Computed values

According to PET-OMat-S (machine-learned potential), HfCoIr₂Si₄ (space group Pm, No. 6) has a bulk modulus of 135 GPa.

According to PET-OMAD-S (machine-learned potential), ordered Sn₀.₁₂₅Si₀.₃₇₅Ge₀.₅ (space group P3m1, No. 156) (+1.5% shear deformation between [0001] and [11̄00]) has an energy relative to the unstrained cell of 0.530 meV/atom and a shear stress of 0.489 GPa.

According to PBE, Mn₂Rh₂SbIn₃ (space group Pm, No. 6) has a mean distance from the In site to its 6 nearest neighbours of 2.811 Å.

At the optB88-vdW level, InGaNSb (space group R3m, No. 160) shows a lowest optical phonon at the zone centre (negative if imaginary) of 53.18 cm⁻¹.

At the PBE level, δ-TiH2 (space group Fm-3m) (at 3 GPa) shows a density of states within about 0.2 eV of the Fermi level of 0.572 states/eV per atom, a mean Fermi velocity of 1.922 10⁵ m/s, a Drude plasma energy (mean over directions) of 2.912 eV and a resistivity times mean free path, ρλ (mean over directions) of 10.73 10⁻¹⁶ Ω m².

According to PBE+U, Eu2Nd3Bi3 (space group P63/mcm) has a volume of 33.7 Å³ per atom.

At the HSE06 level, ordered Zr₀.₅Ti₀.₅O₂ (space group I4̄m2, No. 119) (biaxial ε_∥ = +4.5%, (001) plane) shows a computed band gap of 3.30 eV. When unstrained Zr0.5Ti0.5O2 (alloy, Pbcn) is measured, the band gap is 3.65 eV (diffuse reflectance at room temperature).

According to PBE0, InGaPAs (space group P3m1) has a computed smallest direct gap of 1.218 eV.